DFT results

CuAl (space group Pm-3m) / DFT-PBEsol / volume per atom: 12.9 A^3/atom [experiment: CuAl (C2/m): volume = 14.03 Å³/atom (diffraction)]
GeMgN2 (space group R3m, rhombohedral), external pressure of 15 GPa / DFT-PBEsol / volume per atom: 11.0 A^3/atom
Al2Cd3Pt3 (space group Pmm2, orthorhombic) / DFT-PBEsol / volume per atom: 16.4 A^3/atom
S5Se3Zr4 (space group Cm, monoclinic) / SevenNet-0 (machine-learned potential) / volume per atom: 25.0 A^3/atom
Mg3ZnO4 (space group Cmmm), +1% uniaxial strain along [100] / DFT-PBE / volume per atom: 9.8 A^3/atom
AgSbO2 (space group P4mm) / SevenNet-l3i5+D3(BJ) (machine-learned potential) / volume per atom: 14.1 A^3/atom
Al4Nb3Ru8Ti (space group R-3m, rhombohedral) / DFT-PBEsol / volume per atom: 14.2 A^3/atom
L12 Ni3Fe (space group Pm-3m) / EAM (force field) / volume per atom: 11.1 A^3/atom [experiment: volume = 11.14 Å³/atom (diffraction)]